## monoclinic HgMg₅ in P2/m, #10
PET-OMat-S (machine-learned potential) results
lowest q = 0 optical phonon frequency ν_opt (minus sign if imaginary): 23.84 cm⁻¹

## orthorhombic VPtRb₃O₄ in Cmcm, #63
PBE+U results
max. atomic spin moment ms: 1.780 μB

## rhombohedral BiLiO₃ in R3̄c, #167
GGA-PBEsol results
volume: 12 A^3/atom

## AlW in P3m1
GGA-PBE results
remark: doubtful: it includes the strain energy of another functional's geometry
E_form: 0.1 eV/atom

## orthorhombic CuLiO in Cmme, #67
GGA-PBEsol results
volume: 12 A^3/atom
experiment: CuLiO (I4/mmm): volume 11.50 Å³/atom (diffraction)

## GaIn3N4 in P3m1
GGA-PBEsol results
unit-cell parameter a: 3.448 Å
lattice parameter c: 11.24 Å
ρ_calc: 6.747 g/cm3
avg. NN distance rNN: 2.072 Å
distance from nitrogen to the closest atom in its first coordination shell: 1.928 Å
longest N–X distance (X = first-shell neighbor): 2.178 Å

## Ba4P2FCl in C2/m
PBE+D4 results
remark: doubtful
conduction-band effective mass: 0.50 m0

## tetragonal AlInSb₂ in P4̄m2, #115
r²SCAN+D3(BJ) results
remark: doubtful: it includes the strain energy of another functional's geometry
E_form: -0.2 eV/atom

## monoclinic Al₄InScN₆ in Cm, #8, +3% (001) biaxial strain, out-of-plane dimension fixed
GGA-PBE results
conduction-band effective mass: 0.28 m0

## monoclinic ReMoW₂Se₈ in Pm, #6, uniaxial strain ∥ [100]: -1.2%
PBE+D3(BJ) results
near-Fermi-level density of states (DOS, window half-width ≈ 0.4 eV): 0.296 states/eV per atom
energy relative to the unstrained structure: 1.742 meV atom⁻¹
tension-positive uniaxial stress: -2.213 GPa

## BaSr2Ti3O9 in P-3m1, +2.25% biaxial strain in the (0001) plane
r²SCAN results
energy relative to the unstrained structure: 14.15 meV atom⁻¹
mean in-plane stress σ∥ (positive = tensile): 8.273 GPa

## orthorhombic WNbSi₄ in Amm2, #38, +1.2% equibiaxial strain in (010)
r²SCAN results
longest Si–X distance (X = first-shell neighbor): 3.275 Å
out-of-plane strain ε⊥ for the (010) orientation: -0.932 %

## 21R-SiC in R3m, +0.8% biaxial strain in the (10-10) plane
MEAM (force field) results
volume: 10 A^3/atom
experiment: unstrained SiC (P3m1): volume 10.34 Å³/atom (diffraction)

## WSeTe in P-6m2
HSE06@PBE results
theoretical min. direct gap: 1.250 eV

## MgZn4O5 in Imm2, +2.4% uniaxial strain along [010]
GGA-PBEsol results
energy relative to the unstrained structure: 2.209 meV atom⁻¹
tension-positive uniaxial stress: 2.519 GPa

## K2NiF4-type SnBa₂O₄, -3.6% equibiaxial strain in (001)
PBE0@PBE results
theoretical band-gap energy: 5.1 eV

## monoclinic AgCo₇Ta₄ in C2/m, #12
PET-OMat-S (machine-learned potential) results
volume: 13 A^3/atom

## tetragonal LiHfGe in I4/mmm, #139
PET-MAD-S 1.6 (machine-learned potential) results
E_form: -0.6 eV/atom

## cubic Laves phase V₂Hf, -1% equibiaxial strain in (001)
GGA-PBEsol results
ρ_calc: 9.910 g/cm3
avg. NN distance rNN: 2.674 Å
distance from vanadium to the closest atom in its first coordination shell: 2.526 Å
longest V–X distance (X = first-shell neighbor): 2.565 Å
out-of-plane strain ε⊥ for the (001) orientation: 2.015 %
experiment: unstrained V2Hf (Laves C15, Fd-3m): density 9.3 g/cm³

## hexagonal Ni₅La in P6/mmm, #191, lattice fixed to that of LaZn₅
GGA-PBE results
near-Fermi-level density of states (DOS, window half-width ≈ 0.2 eV): 1.195 states/eV per atom
spin polarization near EF: -60.33 %
max. atomic spin moment ms: 0.452 μB

## monoclinic SiCl₃ in C2/m, #12, [010]–[100] shear strain: +6.75%
rev-vdW-DF2 results
remark: without LO-TO splitting
highest-frequency Γ mode without LO–TO splitting: 598 cm⁻¹

## rhombohedral Lu₂YLaO₆ in R32, #155
SevenNet-0 (machine-learned potential) results
E_form: -3.5 eV/atom

## hexagonal Al₆CuNi in P6̄m2, #187
EAM (force field) results
volume: 17 A^3/atom

## hexagonal KS in P6̄2m, #189
GGA-PBEsol results
static dielectric constant ε0: 6

## GaAl5N6 in P3m1
PET-OMat-S+D3(BJ) (machine-learned potential) results
E_form: -1.4 eV/atom

## tetragonal TiPbO₂S in P4/mmm, #123
PW91 results
theoretical min. direct gap: 0.288 eV

## ferrite (Fe)
GGA-PBEsol results
magnetic moment: 2.1 μB per atom
experiment: saturation moment per atom 2.22 μB (from saturation magnetisation)

## orthorhombic In₈CuAg₃ in C222, #21
PET-MAD-S 1.6 (machine-learned potential) results
volume: 22 A^3/atom

## KCdF3 in Pm-3m, on the lattice of KZnF3
GGA-PBE results
remark: without LO-TO splitting
highest-frequency Γ mode without LO–TO splitting: 670 cm⁻¹

## tetragonal RuSrO₃ in I4/mcm, #140, uniaxial strain ∥ [110]: +1%
GGA-PBE results
near-Fermi-level density of states (DOS, window half-width ≈ 0.2 eV): 0.447 states/eV per atom
spin polarization near EF: -35.62 %
max. atomic spin moment ms: 1.310 μB
energy relative to the unstrained structure: 0.830 meV atom⁻¹
tension-positive uniaxial stress: 2.257 GPa
experiment: unstrained RuSrO3 (Pnma): ordered moment 1.4 μB (for Ru, neutron powder diffraction)

## hexagonal SiSbAsO₇ in P6₃, #173
r²SCAN+rVV10 results
volume: 14 A^3/atom

## B2 MoW in Pm3̄m, #221
DFT-LDA results
near-Fermi-level density of states (DOS, window half-width ≈ 0.2 eV): 0.526 states/eV per atom
mean carrier speed at the Fermi energy: 6.561 10⁵ m/s
Drude plasma energy ħω_p averaged over directions: 7.944 eV
orientation-averaged ρλ product: 6.629 10⁻¹⁶ Ω m²